Task: estimate the PW91 result for a 2D slab of Ca<sub>2</sub>FeO<sub>3</sub>Cl (biaxial in-plane strain ε = -1%).
Answer: net moment 0.6 μB per atom

Task: estimate the DFT-PBE result for LaCo<sub>2</sub>GeSi (I4mm) (remark: without LO-TO splitting).
Answer: top optical phonon 368 cm⁻¹

Q: What does GFN1-xTB (tight binding) give for TiN (P6<sub>3</sub>/mmc) (uniaxially strained by -2% along [11-20])?
A: The volume is 10 Å³ per atom.
Experimentally, unstrained TiN (Fm-3m) has a volume of 9.51 Å³/atom (diffraction).

Q: What does DFT-r2SCAN give for YGa3 (Pm-3m)?
A: The energy of formation is -0.6 eV per atom.